Simulation summary

DFT-r2SCAN gives orthorhombic RbKPt2O4 in No. 38 an average volume per atom of 21 Å³ per atom. r2SCAN+rVV10 predicts that orthorhombic Nd2USe5 in No. 62 has an average volume per atom of 26 Å³ per atom. DFT-r2SCAN predicts that TaNbPt14 in P4/mmm has an average volume per atom of 15 Å³ per atom. r2SCAN+rVV10 gives triclinic C15H10O2 in No. 2 an average volume per atom of 9 Å³ per atom. Experimentally, it has a volume of 9.78 Å³/atom (296 K, diffraction). DFT-r2SCAN predicts that tetragonal VNiRhGa in No. 119 has an average volume per atom of 13 Å³ per atom. DFT-r2SCAN predicts that monoclinic Gd2Re2Si2B in No. 12 has an average volume per atom of 18 Å³ per atom. r2SCAN+rVV10 predicts that triclinic C14H10O2N2Br2 in No. 2 has an average volume per atom of 11 Å³ per atom. In the lab, C14H10O2N2Br2 (P-1) shows a volume of 11.59 Å³/atom (297 K, diffraction). r2SCAN+rVV10 gives monoclinic Rb2TiCl4F2 in No. 12 an average volume per atom of 24 Å³ per atom. DFT-r2SCAN gives tetragonal LaAg2Sn2 in No. 139 an average volume per atom of 25 Å³ per atom. DFT-r2SCAN gives cubic YNiSb in No. 216 an average volume per atom of 21 Å³ per atom. When YNiSb (F-43m) is measured, the volume is 20.96 Å³/atom (diffraction). DFT-r2SCAN predicts that tetragonal TiTa2Ru in No. 139 has an average volume per atom of 16 Å³ per atom. DFT-r2SCAN gives trigonal Mg3PdAg2 in No. 164 an average volume per atom of 17 Å³ per atom. DFT-r2SCAN predicts that orthorhombic CdSnP14 in No. 62 has an average volume per atom of 23 Å³ per atom. r2SCAN+rVV10 predicts that GaGeSb in P-3m1 has an average volume per atom of 27 Å³ per atom. DFT-r2SCAN gives tetragonal CaFe4Ge6 in No. 121 an average volume per atom of 16 Å³ per atom. DFT-r2SCAN gives orthorhombic Sr3Ge5 in No. 43 an average volume per atom of 27 Å³ per atom.